{"compound": "ordered MgS0.5Se0.5", "space_group": "P3m1", "method": "LAK", "volume per atom [Å3/atom]": 24.5}
{"compound": "Ba3Sn2TiO9", "space_group": "P4/mmm", "system": "+1.6% biaxial strain in the (100) plane", "method": "DFT-r2SCAN", "volume per atom [Å3/atom]": 14.0}
{"compound": "ordered Ta0.5Nb0.5P", "space_group": "Cm", "method": "DFT-PBE", "volume per atom [Å3/atom]": 16.0}
{"compound": "MgCaO2", "space_group": "R-3m", "method": "CHGNet 0.3.0 (machine-learned potential)", "volume per atom [Å3/atom]": 11.8}
{"compound": "C15 ZrMo2", "space_group": "Fd-3m", "system": "+0.8% uniaxial strain along [110]", "experiment": "unstrained ZrMo2 (Fd-3m): volume 18.36 Å³/atom (diffraction)", "method": "EAM (force field)", "volume per atom [Å3/atom]": 18.1}
{"compound": "CuZnO2", "space_group": "P3m1", "method": "DFT-PBE", "volume per atom [Å3/atom]": 12.0}
{"compound": "MoO3-II", "space_group": "P21/m", "experiment": "MoO3 (Pnma): volume 12.69 Å³/atom (diffraction)", "method": "rev-vdW-DF2", "volume per atom [Å3/atom]": 12.8}
{"compound": "V2S5", "space_group": "Cmmm", "method": "DFT (LDA)", "volume per atom [Å3/atom]": 20.7}
{"compound": "Ga3P2Sb", "space_group": "P3m1", "method": "DFT-PBEsol", "volume per atom [Å3/atom]": 22.8}
{"compound": "TaSn2S3Se3", "space_group": "P3m1", "method": "optB88-vdW", "volume per atom [Å3/atom]": 24.0}
{"compound": "CaCdFe4O8", "space_group": "R3m", "method": "PET-OMat-S (machine-learned potential)", "volume per atom [Å3/atom]": 12.4}
{"compound": "Ti2W3", "space_group": "C2/m", "method": "MACE-MPA-0 (machine-learned potential)", "volume per atom [Å3/atom]": 16.1}
{"compound": "In2Ga3Al3N8", "space_group": "Pm", "method": "DFT-PBEsol", "volume per atom [Å3/atom]": 12.0}
{"compound": "K2Li2AsBr", "space_group": "R3m", "system": "at 2 GPa", "method": "DFT-r2SCAN", "volume per atom [Å3/atom]": 30.0}
{"compound": "ordered In0.5Al0.5P", "space_group": "P3m1", "method": "GFN1-xTB (tight binding)", "volume per atom [Å3/atom]": 24.0}
{"compound": "V2NbMoO8", "space_group": "Cmmm", "system": "-2% biaxial strain in the (100) plane", "method": "DFT-PBE", "volume per atom [Å3/atom]": 10.5}
{"compound": "GeSb2Se4", "space_group": "R-3m", "method": "DFT (LDA)", "volume per atom [Å3/atom]": 23.2}
{"compound": "LuScSi2O7", "space_group": "C2", "system": "+3.6% biaxial strain in the (100) plane", "method": "DFT-PBEsol", "volume per atom [Å3/atom]": 12.4}
{"compound": "SrZn2Sb2", "space_group": "P-3m1", "experiment": "volume 27.06 Å³/atom (diffraction)", "method": "RPBE", "volume per atom [Å3/atom]": 29.4}
{"compound": "NaCrO2", "space_group": "C2/m", "system": "+3% biaxial strain in the (001) plane", "method": "PET-OMat-S (machine-learned potential)", "volume per atom [Å3/atom]": 11.3}
{"compound": "fluorite-type LaH2", "experiment": "volume 15.17 Å³/atom (diffraction)", "method": "DFT-PBEsol", "volume per atom [Å3/atom]": 14.6}
{"compound": "NbMo3C2N2", "space_group": "P3m1", "system": "-0.8% uniaxial strain along [11-20]", "method": "DFT-PBEsol", "volume per atom [Å3/atom]": 10.2}
{"compound": "MnFe2Pd4Pt5", "space_group": "Pmm2", "method": "SevenNet-l3i5 (machine-learned potential)", "volume per atom [Å3/atom]": 14.9}
{"compound": "SnSi5C6", "space_group": "P3m1", "system": "-1.5% uniaxial strain along [0001]", "method": "SevenNet-l3i5 (machine-learned potential)", "volume per atom [Å3/atom]": 11.3}
{"compound": "LiPbAlP2", "space_group": "Pmmm", "method": "PET-OMAD-S (machine-learned potential)", "remark": "doubtful: it relaxed to a cell whose proportions differ from the given one's by over 8%", "volume per atom [Å3/atom]": 23.6}
{"compound": "Li2InPb", "space_group": "Fm-3m", "method": "AM05", "volume per atom [Å3/atom]": 20.1}
{"compound": "Zr6Co7Al16", "space_group": "Fm-3m", "system": "+1% uniaxial strain along [001]", "method": "DFT-PBEsol", "volume per atom [Å3/atom]": 14.7}
{"compound": "Ga3YN4", "space_group": "P-43m", "method": "DFT-PBEsol", "volume per atom [Å3/atom]": 12.9}
{"compound": "Nd2CrB4", "space_group": "Ibam", "method": "DFT-PBE", "volume per atom [Å3/atom]": 17.1}
{"compound": "Mo2S3Se", "space_group": "P-3m1", "system": "+1% biaxial strain in the (0001) plane", "method": "DFT (LDA)", "volume per atom [Å3/atom]": 17.9}
{"compound": "CaSrHf2O6", "space_group": "P4/mmm", "system": "at 12 GPa", "method": "PET-OMAD-S (machine-learned potential)", "volume per atom [Å3/atom]": 12.8}
{"compound": "KGdMo2O6", "space_group": "P4/mmm", "method": "DFT-PBE", "volume per atom [Å3/atom]": 12.5}